1. monoclinic Al2GaInSe6 (Pm, No. 6), sheared by +1.5% between the [001] and [010] axes: PBE0@PBE theoretical band gap 2.4 eV
2. Mg2SnSiO6 (R3), -3% uniaxial strain along [0001]: LDA mean electron effective mass 0.39 m_e
3. ZrSi2 (Cmcm), +1% biaxial strain in the (001) plane: GGA-PBEsol longest distance from Si to its first shell of neighbours 2.983 Å, strain normal to the (001) plane -0.567 %
4. MgGaTe$_{2}$I (P2/m), lattice fixed to that of MgInTe$_{2}$I: GGA-PBEsol mean distance to the nearest neighbour 2.837 Å, mean distance from the Ga site to its 4 nearest neighbours 2.775 Å
5. WMoAgAl$_{5}$ (P4/mmm): revPBE density of states within about 0.2 eV of the Fermi level 0.179 states/eV per atom
6. Ti (Im-3m): r²SCAN density 4.446 g/cm³, mean distance to the nearest neighbour 2.853 Å, lattice constant a 3.294 Å, mean distance from the Ti site to its 8 nearest neighbours 2.853 Å; vs lab value: density 4.32 g/cm³ (β, high-temperature phase, measurement temperature unclear), a = 3.32 Å (BCC, above 882 C)
7. Sr$_{2}$IrPdO$_{6}$ (I4/m): LDA net magnetic moment 0.2 μB/atom
8. TiSi$_{2}$O$_{6}$ (C2), lattice fixed to that of Si$_{2}$GeO$_{6}$: GGA-PBE hole mass (harmonic mean over directions) 2.041 m_e
9. Sr$_{2}$ZrPbO$_{6}$ (P4/mmm): GGA-PBE (remark: doubtful) hole mass (harmonic mean over directions) 0.844 m_e
10. Na$_{6}$CS (P-6m2): GGA-PBEsol density of states within about 0.2 eV of the Fermi level 0.226 states/eV per atom
11. BaPt$_{2}$Ni$_{2}$As$_{6}$ (C2/c): GGA-PBE lattice constant a 8.721 Å, lattice constant b 8.249 Å, lattice constant c 11.83 Å, β of the conventional cell 90.90 °
12. TaW2Mo2C5 (P3m1), P3m1 order with 7% unlike pairs: r²SCAN density of states within about 0.4 eV of the Fermi level 0.277 states/eV per atom
13. InGaAlP$_{3}$ (P3m1), +2% (0001) biaxial strain: AM05 volume 23 Å³/atom
14. CdZn$_{6}$O$_{7}$ (C2/m): r²SCAN (remark: doubtful: it includes the strain energy of another functional's geometry) formation energy -1.5 eV/atom
15. In$_{2}$PAs (F-43m), -2.4% (001) biaxial strain: GFN1-xTB (tight binding) volume 27 Å³/atom
16. TiAsCl (P3m1), +3% (0001) biaxial strain: r2SCAN+rVV10 volume 22 Å³/atom
17. ZnGeN$_{2}$ (zinc germanium nitride) (R-3m): GGA-PBEsol shear modulus (Hill average) 109.1 GPa, Young's modulus (Hill average) 281.1 GPa, elastic constant C11 459.4 GPa, elastic constant C12 127.8 GPa, elastic constant C13 98.96 GPa
18. ZrSeS (P-3m1): rev-vdW-DF2 formation energy -1.4 eV/atom
19. InGa2Al3P6 (Pm): GGA-PBEsol lowest optical phonon at the zone centre (negative if imaginary) 58.75 cm⁻¹, mean electronic relative permittivity 9.501, long-wavelength refractive index (mean over directions) 3.082
20. CaLaRu$_{2}$O$_{6}$ (Fm-3m): GGA-PBE density of states within about 0.2 eV of the Fermi level 0.550 states/eV per atom, spin polarisation near the Fermi level -41.37 %
21. Nb$_{2}$SSe$_{2}$Te (P3m1): PBE+D3(BJ) formation energy -0.8 eV/atom
22. Fe$_{2}$Pt$_{2}$Ni$_{3}$ (I4/mmm): WC net magnetic moment 1.1 μB/atom
23. rock-salt calcium sulfide (Fm-3m), +1.2% (111) biaxial strain: GGA-PBE (remark: without LO-TO splitting) highest zone-center phonon frequency 208 cm-1; vs lab value: unstrained CaS (Fm-3m): highest zone-centre phonon 232 cm⁻¹ (infrared spectroscopy)
24. ZnSnO$_{2}$ (P4mm), pressure: 2 GPa: PBEsol+U+D3(BJ) volume 15 Å³/atom